{"compound": "Nb5Ge", "space_group": "Cmmm", "method": "OFR2", "density of electronic states g(E) within roughly 0.4 eV on either side of the Fermi level [states/eV per atom]": 0.856}
{"compound": "trigonal Pd₂In₃", "space_group": "P3̄m1, #164", "system": "Sn_Pd center, x_Sn = 16.7%", "method": "LDA", "density of electronic states g(E) within roughly 0.4 eV on either side of the Fermi level [states/eV per atom]": 0.353}
{"compound": "wurtzite LiBr(101̄0) surface", "system": "7.2 Å thick film", "method": "PBEsol+D3", "ionization energy [eV]": 7.17}
{"compound": "Ba₂MgAsSb", "system": "slab cut parallel to the (100) plane, thickness ≈ 10 Å, indices referred to the ordered cell, Sr substituted for the outermost Ba", "method": "PBEsol+D3(BJ)", "ionization energy [eV]": 3.28}
{"compound": "tetragonal HfCo₈", "space_group": "I4/mmm, #139", "system": "Ir_Co center (next to 10 Co and 2 Hf), 1/24 substitution", "method": "r2SCAN", "substitutional energy [eV]": -0.40}
{"compound": "trigonal InAl₃N₂P₂(112̄0) surface", "space_group": "P3m1, #156", "system": "7.0 Å thick film", "method": "HSEsol", "calculated minimum direct band gap [eV]": 1.625}
{"compound": "trigonal InCdTiCl₆(112̄0) surface", "space_group": "P312, #149", "system": "6.6 Å thick film", "method": "r2SCAN", "surface energy γ [J m⁻²]": 0.14}
{"compound": "monoclinic AgNCO", "space_group": "P2₁/m, #11", "system": "Ge_Ag center, 1/8 substitution", "method": "rVV10", "total magnetic moment per cell [μ_B]": 1, "highest spin moment of any atom [μ_B]": 0.180}
{"compound": "monoclinic LuNbO₄", "space_group": "C2/m, #12", "method": "PBEsol", "calculated minimum direct band gap [eV]": 3.617}
{"compound": "Au5Cu", "system": "(010) film, about 8 Å thick ({11-20} on the underlying hexagonal axes)", "method": "r2SCAN", "work function Φ [eV]": 4.97}
{"compound": "monoclinic Mo₃S₂Se₃Te", "space_group": "Cm, #8", "method": "rev-vdW-DF2", "hole effective mass m_h* harmonically averaged over directions [m0]": 0.955}
{"compound": "rhombohedral In₃GaPSb₃", "space_group": "R3m, #160", "system": "Te_P center, 1/4 substitution", "method": "mBEEF", "density of electronic states g(E) within roughly 0.4 eV on either side of the Fermi level [states/eV per atom]": 0.129}
{"compound": "hexagonal Laves phase MgIr₂(101̄0) surface", "system": "4.5 Å thick film", "method": "HSE06", "density of electronic states g(E) within roughly 0.2 eV on either side of the Fermi level [states/eV per atom]": 0.412}
{"compound": "monoclinic La₂PdIn₂(010) surface", "space_group": "C2/m, #12", "system": "8.0 Å thick film", "method": "r2SCAN", "surface energy γ [J m⁻²]": 0.91}
{"compound": "TiNb2Sn", "space_group": "P42/mmc", "system": "Ta substituting for Nb, 1 in 16", "method": "r2SCAN", "substitutional energy [eV]": 0.25}
{"compound": "tetragonal CoNi₂Al₂(001) surface", "space_group": "I4/mmm, #139", "system": "21.5 Å thick film", "method": "HISS", "remark": "doubtful: it includes the strain energy of another functional's geometry", "surface energy γ [J m⁻²]": 2.34}
{"compound": "monoclinic ordered Mg₀.₂₅Zn₀.₇₅S", "space_group": "Cm, #8", "system": "Al_Zn center (site 1 of 3), 1/12 substitution", "method": "r²SCAN+D4", "calculated widest DOS gap near the Fermi level E_F [eV]": 2.896, "calculated energy separation between the highest filled and lowest empty states [eV]": 0.000, "observed": "Mg0.25Zn0.75S (alloy, P63mc): band gap 3.95 eV (film, 300 K, optical transmission)"}
{"compound": "tetragonal GdCuGa₃(100) surface", "space_group": "I4mm, #107", "system": "6.1 Å thick film", "method": "HSE12", "calculated band-gap energy [eV]": 0.00}
{"compound": "tetragonal MnCo₃Al₂", "space_group": "P4/mmm, #123", "system": "Ge_Al center, 1/8 substitution", "method": "PET-OMat-S (machine-learned potential)", "substitutional energy [eV]": 0.70}
{"compound": "Hf2TiSe4Te2", "space_group": "C2/m", "system": "sheet, 1 layer", "method": "HSE06+D3(BJ)", "remark": "doubtful: it includes the strain energy of another functional's geometry", "formation energy from the elements [eV per atom]": -1.07}
{"compound": "orthorhombic CsTl₄I₅(100) surface", "space_group": "Immm, #71", "system": "9.9 Å thick film", "method": "GAM", "electron affinity (EA) [eV]": 2.33}
{"compound": "orthorhombic MoPAs(010) surface", "space_group": "Cmc2₁, #36", "system": "22.9 Å thick film", "method": "PBEsol", "surface energy γ [J m⁻²]": 1.25}
{"compound": "monoclinic Ca₂LaCu₄Si₄", "space_group": "C2/m, #12", "system": "Mn_Cu center (3-fold site), 1/12 substitution", "method": "PBEsol", "substitutional energy [eV]": 1.12}
{"compound": "orthorhombic Al₂Te₅", "space_group": "Cmc2₁, #36", "method": "GW (G0W0 from r²SCAN)", "calculated band-gap energy [eV]": 1.72}
{"compound": "tetragonal Nb₄ZnSi(101) surface", "space_group": "P4/mcc, #124", "system": "7.8 Å thick film", "method": "OFR2", "work function Φ [eV]": 3.98}
{"compound": "orthorhombic perovskite CaRuO₃", "method": "r²SCAN+rVV10", "net magnetization [Bohr magnetons per atom]": 0.40}
{"compound": "BaPt2Al2", "space_group": "P4/nmm", "system": "(100) surface, 11.1 Å film", "method": "PBEsol+SOC", "density of electronic states g(E) within roughly 0.2 eV on either side of the Fermi level [states/eV per atom]": 0.533}
{"compound": "hexagonal CoNi(112̄0) surface", "space_group": "P6̄m2, #187", "system": "3.7 Å thick film", "method": "LDA", "net magnetization [Bohr magnetons per atom]": 1.24}
{"compound": "hexagonal CoNiCu₂", "space_group": "P6̄m2, #187", "system": "Zn_Cu center (next to 6 Cu and 6 Ni), x_Zn = 6.25%", "method": "r²SCAN+rVV10", "density of electronic states g(E) within roughly 0.4 eV on either side of the Fermi level [states/eV per atom]": 0.692, "spin polarization ratio near the Fermi energy [%]": -48.41, "total magnetic moment per cell [μ_B]": 17.42, "highest spin moment of any atom [μ_B]": 1.915}
{"compound": "Bi2Sb2STe5", "space_group": "Cm", "system": "sheet, 2 layers", "method": "r²SCAN+D3(BJ)", "electron affinity (EA) [eV]": 4.43}
{"compound": "TaCrAlC", "system": "slab cut parallel to the (101̄0) plane, thickness ≈ 8 Å, indices referred to the ordered cell, Si substituted for the outermost Al", "method": "HSE06", "net magnetization [Bohr magnetons per atom]": 0.53}
{"compound": "orthorhombic Ni₂Al", "space_group": "Pnma, #62", "method": "PBEsol", "density of electronic states g(E) within roughly 0.4 eV on either side of the Fermi level [states/eV per atom]": 0.621, "Hill-averaged shear modulus G_H [GPa]": 74.08, "polycrystalline Young's modulus (Hill) [GPa]": 196.7, "VRH Poisson's ratio": 0.328, "polycrystalline longitudinal sound velocity [km/s]": 6.363, "speed of sound (shear waves, polycrystal) [km/s]": 3.221}